Computed values

revPBE+D3(BJ) predicts that trigonal selenium [P3221, #154] has a V/N of 23.3 Å^3/atom. Experiment gives it a volume of 26.10 Å³/atom (diffraction).
MACE-MPA-0 (machine-learned potential) gives EuRu2GaAs (europium ruthenium gallium arsenide) [I4mm, #107] ((001) in-plane biaxial strain of +1.5%) a V/N of 19.3 Å^3/atom.
LDA predicts that InGaS3 [Cm] has a V/N of 20.4 Å^3/atom.
PBE+U gives Eu3Sm2Sn2Ge8 (europium samarium tin germanide) [P-3m1, #164] a V/N of 25.9 Å^3/atom.
MACE-MPA-0 (machine-learned potential) predicts that corundum vanadium sesquioxide ((10-10) in-plane biaxial strain of -2%) has a V/N of 10.5 Å^3/atom. As measured, unstrained V2O3 (R-3c) has a volume of 9.86 Å³/atom (diffraction).
SevenNet-0 (machine-learned potential) predicts that thiospinel Sc2MnS4 has a V/N of 21.4 Å^3/atom. In experiments on it, the volume is 21.30 Å³/atom (diffraction).
PBEsol predicts that Ag2Li3F5 [I4/mmm] (at 1.5 GPa) has a V/N of 10.2 Å^3/atom.
rev-vdW-DF2 gives Hf2ZrTiSe8 [P-3m1] (-2.4% biaxial strain in the (0001) plane) a V/N of 23.3 Å^3/atom.
LDA predicts that SnS2 [P63/mmc] has a V/N of 20.6 Å^3/atom.
WC gives Zn2HfGeO6 [R3] a V/N of 10.6 Å^3/atom.
PBEsol predicts that Ti3Mo3SiGe2 [P-62m, #189] has a V/N of 15.3 Å^3/atom.
rev-vdW-DF2 predicts that MnBiS3 (manganese bismuth sulfide) [C2/m, #12] has a V/N of 21.6 Å^3/atom.
PBEsol predicts that Ta2O5 [Cmmm] (-0.5% biaxial strain in the (010) plane) has a V/N of 13.7 Å^3/atom. When unstrained Ta2O5 (Pmmm) is measured, the volume is 12.73 Å³/atom (diffraction).
PBE+U gives glaucochroite (CaMnSiO4) a V/N of 13.2 Å^3/atom.
PBEsol predicts that ZrPtGe2 (zirconium platinum germanide) [Pmn21, #31] has a V/N of 17.4 Å^3/atom.
PBE predicts that Cd3ZnS2Se2 [Pm, #6] has a V/N of 26.3 Å^3/atom.
PBE predicts that the Ta-Mo compound TaMo4 [Fmmm, #69] has a V/N of 16.2 Å^3/atom.
LDA gives CoIrGeSi [Pmn21, #31] a V/N of 13.3 Å^3/atom.
PET-OMat-S+D3(BJ) (machine-learned potential) predicts that β-indium monoselenide [P63/mmc, #194] has a V/N of 29.5 Å^3/atom.
PBE+U gives GdCu5Sn [Pnma] a V/N of 15.9 Å^3/atom.
PET-OMat-S (machine-learned potential) gives the Gd-Ru compound GdRu2 [Fd-3m, #227] ((001) in-plane biaxial strain of -2.4%) a V/N of 18.0 Å^3/atom.
PBE predicts that Zr3Si3N8 [R-3m] has a V/N of 11.1 Å^3/atom.
SevenNet-l3i5 (machine-learned potential) gives InGa2AlO6 (indium gallium aluminum oxide) [Cm, #8] ((001) in-plane biaxial strain of +0.8%) a V/N of 11.7 Å^3/atom.
r2SCAN+rVV10 gives AsSbSeTe2 [R3m, #160] a V/N of 28.8 Å^3/atom.